Simulation summary

According to r²SCAN, the (001) surface plane of FeGe$_2$NaO$_6$ pyroxene (5.3 Å thick layer) (remark: not the ground state) has a net magnetization of 0.50 Bohr magnetons per atom. According to GGA-PBEsol, the (11-20) surface of IrRhCoNi [R3m] (5.3 Å film) has a net magnetization of 0.76 Bohr magnetons per atom. According to r²SCAN, Co2Ni3PtCu8 [C2] has a net magnetization of 0.35 Bohr magnetons per atom. At the HSE level, Cd$_3$Gd [P6$_3$/mmc] shows a net magnetization of 1.88 Bohr magnetons per atom. At the GGA-PBEsol level, the (010) surface plane of CoCu$_4$Ni [Cm] (7.4 Å thick layer) shows a net magnetization of 0.31 Bohr magnetons per atom. According to HSE, Al$_4$Ir$_2$RhTi [R$\bar{3}$m] (remark: not the ground state) has a net magnetization of 0.22 Bohr magnetons per atom. According to r²SCAN, Fe3Al2 [Fdd2] has a net magnetization of 1.41 Bohr magnetons per atom. According to LDA, the (100) surface plane of CoCuPt [I4mm] (6.7 Å thick layer) has a net magnetization of 0.67 Bohr magnetons per atom. According to r²SCAN, the (010) surface plane of O$_3$SrV [P2$_1$/m] (7.9 Å thick layer) has a net magnetization of 0.20 Bohr magnetons per atom. According to LDA, Ni$_3$Pd [C2/m] has a net magnetization of 0.57 Bohr magnetons per atom. Measurements on Ni0.75Pd0.25 (alloy, Fm-3m) find a saturation moment per atom of 0.59 μB. At the HSEsol level, FeNbNi$_2$ [I4/mmm] shows a net magnetization of 0.61 Bohr magnetons per atom. According to MS0, the (110) surface plane of FeTi$_4$Zn [P4/mmm] (8.3 Å thick layer) has a net magnetization of 0.35 Bohr magnetons per atom. According to HSE, CeMgSn$_2$ [I$\bar{4}$2m] has a net magnetization of 0.25 Bohr magnetons per atom. According to vdW-DF-cx, CsSe$_2$V [C2/c] has a net magnetization of 0.45 Bohr magnetons per atom. At the HSE level, Al$_2$Co$_3$Rh$_3$ [Pm] shows a net magnetization of 0.83 Bohr magnetons per atom. According to GGA-PBEsol, AuCo$_3$N [Pm$\bar{3}$m] has a net magnetization of 0.84 Bohr magnetons per atom.